Simulation summary

Al<sub>3</sub>PSb<sub>2</sub> in I-4m2 by GGA-PBEsol → calculated smallest direct gap 0.771 eV
RbCl in Pm-3m, on the lattice of CsCl by GW (G0W0@PBE) → calculated smallest direct gap 7.396 eV [expt.: unstrained RbCl (NaCl type, Fm-3m): band gap 8.2 eV]
bromellite (BeO) by PBE+D3(BJ) → calculated smallest direct gap 7.719 eV [expt.: band gap 10.6 eV (wurtzite)]
rock salt LiF by r²SCAN+D3(BJ) → calculated smallest direct gap 10.21 eV [expt.: band gap 13.6 eV (NaCl structure)]
Cd<sub>2</sub>ZnSe<sub>3</sub> in I-4m2 by GGA-PBE → calculated smallest direct gap 0.740 eV [expt.: Cd2ZnSe3 (alloy, P63mc): band gap 1.99 eV (295 K, photoluminescence)]
B3 AlAs, at 6 GPa by HSE → calculated smallest direct gap 3.443 eV [expt.: AlAs (F-43m) at ambient pressure: smallest direct gap 3.0 eV (approximate)]
LiBaF3 in Pm-3m, at 8 GPa by SCAN → calculated smallest direct gap 7.473 eV [expt.: LiBaF3 (Pm-3m) at ambient pressure: optical gap 10.08 eV (single crystal, VUV absorption edge)]
cubic KTaO<sub>3</sub>, -3.6% biaxial strain in the (001) plane, other dimensions held by GGA-PBE → calculated smallest direct gap 2.800 eV [expt.: unstrained KTaO3 (Pm-3m): smallest direct gap 4.15 eV (295 K, spectroscopic ellipsometry)]
C in Fd-3m, +1.6% biaxial strain in the (001) plane, other dimensions held by GW (G0W0@PBE) → calculated smallest direct gap 6.973 eV [expt.: unstrained C (diamond, Fd-3m): smallest direct gap 7.3 eV (298 K)]
CsAu in Pm-3m, -0.5% biaxial strain in the (001) plane by HSE → calculated smallest direct gap 1.491 eV
cubic GaP, at 0.5 GPa by GW (G0W0@PBE) → calculated smallest direct gap 2.850 eV [expt.: GaP (zincblende, F-43m) at ambient pressure: smallest direct gap 2.78 eV (300 K, at zone centre)]
K2NiF4-type Ba<sub>2</sub>ZrO<sub>4</sub> by mBJ → calculated smallest direct gap 4.178 eV
t-ZrO<sub>2</sub>, +1% uniaxial strain along [110] by HSE06@PBE → calculated smallest direct gap 6.111 eV [expt.: ZrO2 (tetragonal, P42/nmc): smallest direct gap 5.87 eV (film, nanostructure, 5 nm layers in Al2O3 nanolaminate, Al2O3 absorption subtracted, optical transmission and reflection)]
Cs<sub>2</sub>GeH<sub>6</sub> in Fm-3m by GGA-PBEsol → calculated smallest direct gap 1.922 eV
KO<sub>3</sub>Cl phase II in R3m by B3LYP → calculated smallest direct gap 7.056 eV [expt.: KO3Cl (P21/m): band gap 8.0 eV (reflection and photoemission yield spectra)]
marcasite-type RuAs<sub>2</sub> in Pnnm, -0.75% biaxial strain in the (100) plane by HSE06@PBE → calculated smallest direct gap 1.312 eV